Calculated properties

[r2SCAN] LiMgVO4 (No. 63): net magnetic moment μ = 0.00 Bohr magnetons per atom
[PBEsol] GaAl2B3N6 (No. 8), -3% uniaxial deformation along [100]: V/N = 8.1 Å^3/atom
[PBEsol] PbGeS2Se2, sheet, biaxial strain ε_∥ = +0.8%: D(E) averaged from about 0.2 eV below to about 0.2 eV above E_F = 0.262 states/eV per atom
[PBE+U] TlMnO2F2 (No. 15): net magnetic moment μ = 0.67 Bohr magnetons per atom
[PBEsol] Cu3PSb (No. 25): formation energy from the elements = 0.07 eV/atom
[r2SCAN] NiCu2 (No. 71): formation energy from the elements = 0.04 eV/atom
[r2SCAN] B2 MnZn (No. 221), +1.6% isotropic strain within the (001) plane: V/N = 14.2 Å^3/atom; vs expt.: unstrained MnZn (Pm-3m): volume = 14.47 Å³/atom (diffraction)
[GFN1-xTB (tight binding)] Sn6S (No. 163), +0.5% isotropic strain within the (0001) plane: V/N = 20.1 Å^3/atom
[SevenNet-l3i5 (machine-learned potential)] Sr3HfTi2O9 (No. 123): lowest zone-center optical phonon frequency (negative if imaginary) = -196.7 cm^-1
[r2SCAN] Ti4CrMoN6 (No. 12): D(E) averaged from about 0.4 eV below to about 0.4 eV above E_F = 0.356 states/eV per atom, spin polarisation in the vicinity of the Fermi level = -9.21 %, largest atomic spin magnetic moment = 2.119 μB
[SevenNet-l3i5 (machine-learned potential)] SrFI (No. 194): lowest zone-center optical phonon frequency (negative if imaginary) = 45.69 cm^-1
[PBEsol] MgAuZn2 (Fm-3m) (remark: without LO-TO splitting): maximum zone-center phonon frequency (no LO-TO splitting) = 250 cm^-1